Simulation summary

We ran HISS on B3 magnesium selenide and found that its calculated widest gap near the Fermi level is 4.131 eV and its calculated gap between filled and empty levels is 4.131 eV. When MgSe (F-43m) is measured, the band gap is 4.05 eV (zinc blende, 300 K). We ran DFT-HSE06 on a N-on-O substitution in Ba₂LaO₆Ta [R3̄, no. 148] (1 out of 18) and found that its calculated widest gap near the Fermi level is 2.004 eV, its calculated gap between filled and empty levels is 2.004 eV, its net spin moment of the cell is 1 μB and its largest spin moment on one atom is 0.698 μB. We ran DFT-r2SCAN on CaCuO₈W₂ [P1̄, no. 2] and found that its calculated widest gap near the Fermi level is 1.425 eV and its calculated gap between filled and empty levels is 1.021 eV. We ran DFT-HSE06 on a Pd-on-Ti substitution in TiS₂ (titanium(IV) sulfide) [I4₁/amd, no. 141] (1 out of 8) and found that its calculated widest gap near the Fermi level is 0.401 eV and its calculated gap between filled and empty levels is 0.401 eV. In experiments on undoped TiS2 (C6, P-3m1), the optical gap is 0.7 eV (298 K, Ti1+xS2, x near 0). When N₃WY [P2₁/m, no. 11] is calculated with AK13, the calculated widest gap near the Fermi level is 1.744 eV and the calculated gap between filled and empty levels is 1.744 eV. We ran DFT-HSE06 on a Li-on-Hg substitution in AgHg₂InTe₄ [I4̄2m, no. 121] (1 out of 8) and found that its calculated widest gap near the Fermi level is 0.676 eV and its calculated gap between filled and empty levels is 0.000 eV. When LuPO₄ (lutetium orthophosphate) [I4₁/a, no. 88] is calculated with optB88-vdW, the calculated widest gap near the Fermi level is 5.857 eV and the calculated gap between filled and empty levels is 5.857 eV. As measured, LuPO4 (I41/amd) has an optical gap of 8.6 eV (host exciton creation energy). We ran DFT-HSE06 on ordered Cd₀.₇₅Zn₀.₂₅S [P4̄m2, no. 115] and found that its calculated widest gap near the Fermi level is 2.275 eV and its calculated gap between filled and empty levels is 2.275 eV. When a Sn-on-Ga substitution in Al₃As₅BGa [R3m, no. 160] (1 out of 4) is calculated with DFT-HSE06, the calculated widest gap near the Fermi level is 0.851 eV and the calculated gap between filled and empty levels is 0.000 eV. We ran DFT-HSE06 on W substituting for Bi in MgBi2O6 [P42/mnm] (1 in 8) and found that its calculated widest gap near the Fermi level is 0.934 eV and its calculated gap between filled and empty levels is 0.000 eV. In the lab, undoped MgBi2O6 (trirutile, P42/mnm) shows a band gap of 1.66 eV (powder, UV-Vis diffuse reflectance). We ran optB88-vdW on orthorhombic perovskite potassium niobium oxide and found that its calculated widest gap near the Fermi level is 2.093 eV and its calculated gap between filled and empty levels is 2.093 eV. When a P-on-O substitution (site 2 of 3) in double perovskite calcium orthotellurate (1 out of 24) is calculated with DFT-HSE06, the calculated widest gap near the Fermi level is 1.994 eV, the calculated gap between filled and empty levels is 1.664 eV, the net spin moment of the cell is 1 μB and the largest spin moment on one atom is 0.458 μB.